Computed values

Task: estimate the DFT-PBEsol result for Mo2Ni3P in P63/mmc ((10-10) biaxial strain, ε = -2.25%).
Answer: lattice constant c 7.151 Å, density 9.728 g/cm³, mean distance to the nearest neighbour 2.369 Å, shortest distance from P to its first shell of neighbours 2.242 Å, longest distance from P to its first shell of neighbours 2.267 Å and strain normal to the (10-10) plane 1.969 %
As measured, unstrained Mo2Ni3P (MgZn2 type, P63/mmc) has a = 4.688, c = 7.601 Å (X-ray diffraction) and a density of 9.15 g/cm³ (X-ray density, X-ray diffraction).

Task: estimate the MACE-MPA-0 (machine-learned potential) result for L10 NiFe in P4/mmm.
Answer: volume 11.4 Å³/atom
In the lab, NiFe (P4/mmm) shows a volume of 11.49 Å³/atom (diffraction).

Q: What does MACE-MPA-0+D3(BJ) (machine-learned potential) give for Al5P2As3 in R3m?
A: The elastic constant C44 is 33.16 GPa.

Q: What does PBE0@PBE give for bismuth tungstate (Bi2WO6) in Aea2?
A: The computed smallest direct gap is 3.832 eV.

Q: What does DFT-PBEsol give for matlockite-type samarium oxychloride ((110) biaxial strain, ε = -0.8%)?
A: The volume is 17.0 Å³/atom.
As measured, unstrained SmOCl (P4/nmm) has a volume of 17.76 Å³/atom (diffraction).

Task: estimate the MACE-MPA-0 (machine-learned potential) result for AlCu2InO4 in P-3m1 (remark: without LO-TO splitting).
Answer: top optical phonon 711 cm-1

Q: What does DFT-PBEsol give for copper cobalt tin selenide (Cu2CoSnSe4) in Fmm2 (-3% strain applied along the [001] axis)?
A: The computed band gap is 0.00 eV.

Q: What does DFT-PBE give for NbMoS3 in P21/m (+1.5% shear deformation between [001] and [010])?
A: The density of states within about 0.2 eV of the Fermi level is 0.361 states/eV per atom, the energy relative to the unstrained cell is 0.698 meV/atom and the shear stress is 0.871 GPa.

Q: What does Tersoff (force field) give for Si3C in R3m (-3% strain applied along the [0001] axis)?
A: The volume is 14.4 Å³/atom.

Task: estimate the PET-OMAD-S (machine-learned potential) result for cadmium tin nitride (CdSnN2) in R3m.
Answer: volume 15.7 Å³/atom

Q: What does PET-OMAD-S+D3(BJ) (machine-learned potential) give for Mg2CdZnTe4 in P3m1?
A: The shear modulus (Hill average) is 12.80 GPa, the Young's modulus (Hill average) is 34.92 GPa, the elastic constant C11 is 60.59 GPa, the elastic constant C12 is 36.51 GPa, the elastic constant C13 is 29.19 GPa and the elastic constant C33 is 73.59 GPa.

Task: estimate the r²SCAN+D3(BJ) result for CaZn2S2Te in Imm2 (remark: doubtful: it includes the strain energy of another functional's geometry).
Answer: energy of formation -1.12 eV/atom